Simulation summary

- Tl₂LiAgThO₄ (space group Cm, monoclinic): HSE06 lowest q = 0 optical phonon frequency ν_opt (minus sign if imaginary) 41.52 1/cm
- KAuSe (space group Cmcm, orthorhombic): OFR2 atomic volume 28.7 Å^3/atom; vs experimental value: volume = 29.27 Å³/atom (diffraction)
- Ag3AuSe2 (space group R-3m): PBEsol lowest q = 0 optical phonon frequency ν_opt (minus sign if imaginary) -31.77 1/cm, mean electronic dielectric constant ε∞ 6.496, directionally averaged long-wavelength refractive index 2.549
- Li2TiCl6 (space group R-3): r²SCAN+D3(BJ)-ATM lowest q = 0 optical phonon frequency ν_opt (minus sign if imaginary) 97.02 1/cm, mean electronic dielectric constant ε∞ 3.603, directionally averaged long-wavelength refractive index 1.898, birefringence Δn (ne − no) -0.113
- SrSb₃ (space group C2/m, monoclinic): MACE-MPA-0 (machine-learned potential) lowest q = 0 optical phonon frequency ν_opt (minus sign if imaginary) 30.88 1/cm
- B₅P₃AsSb (space group R3m, rhombohedral), +3.6% [11̄00]/[0001] shear strain: PBEsol lowest q = 0 optical phonon frequency ν_opt (minus sign if imaginary) 86.58 1/cm
- MoVS₂Se₂ (space group P3m1, trigonal), at 1 GPa: rVV10 atomic volume 19.2 Å^3/atom
- ScSeF (space group C2/m, monoclinic), ε_biax = +2.25% in the (001) plane: GW (G0W0 from r²SCAN) calculated smallest valence-to-conduction band gap at the same k-point 3.413 eV
- In2Al3P2Sb3 (space group R3m): PBEsol atomic volume 27.5 Å^3/atom
- CsCdSb (space group P6₃/mmc, hexagonal): PBEsol ΔHf -0.39 eV per atom
- Ru₂AgCu₃ (space group Amm2, orthorhombic), at 1.5 GPa: BEEF-vdW calculated bandgap energy 0.00 eV
- Pb3CdSe4 (space group C2/m): r²SCAN hole conductivity effective mass (directional harmonic mean) 0.251 m₀